We ran optB88-vdW on CdZnSe2 (space group P-4m2) (on the lattice of CdZnS2) and found that its calculated band gap is 1.0 eV. When unstrained CdZnSe2 (alloy, F-43m) is measured, the band gap is 2.1 eV (experimental value quoted from Adachi's 2009 compilation).
When ordered AlP0.25As0.75 (space group Pmm2) (+2.25% (001) biaxial strain) is calculated with RPBE, the calculated band gap is 1.4 eV.
We ran PBE+D3 on GaAl2PAs2 (space group I-4m2) and found that its calculated band gap is 1.3 eV.
When Ti3Ni3Ga2B (space group Amm2) is calculated with DFT-LDA, the calculated band gap is 0.0 eV.
When Ca3Zn6As3BiP2 (space group P31m) is calculated with HSEsol, the calculated band gap is 1.0 eV.
We ran r2SCAN meta-GGA on CeB3C3 (space group R3m) (-1.5% (0001) biaxial strain) and found that its calculated band gap is 0.0 eV.
We ran HSE06@PBE on CsTlCl3 (space group Fm-3m) (uniaxial strain ∥ [111]: +2%, transverse dimensions constant) and found that its calculated band gap is 1.7 eV. As measured, unstrained CsTlCl3 (perovskite) has an optical gap of 2.5 eV (approximate value).
We ran GW (G0W0 from PBEsol) on ZnO (space group P42/mnm) (at 6 GPa) and found that its calculated band gap is 2.1 eV. Experimentally, ZnO (phase not stated) at ambient pressure has a band gap of 3.4 eV (Zn-excess phosphor).
When Heusler MnFe2Al (space group Fm-3m) (at the lattice parameters of MnFe2Si) is calculated with DFT-LDA, the calculated band gap is 0.0 eV.
When Ru2CoNiSi8 (space group Cm) (-3% uniaxial strain along [001]) is calculated with revTPSS, the calculated band gap is 0.0 eV.
When SiO2 (space group Ima2) is calculated with DFT (PBEsol), the calculated band gap is 5.7 eV. When SiO2 (phase not stated) is measured, the band gap is 9.0 eV (indirect).
We ran HSE06 hybrid DFT on sphalerite (ZnS) (under +2.25% shear between [001] and [110]) and found that its calculated band gap is 3.4 eV. As measured, unstrained ZnS (β, F-43m) has a band gap of 3.6 eV (0 K).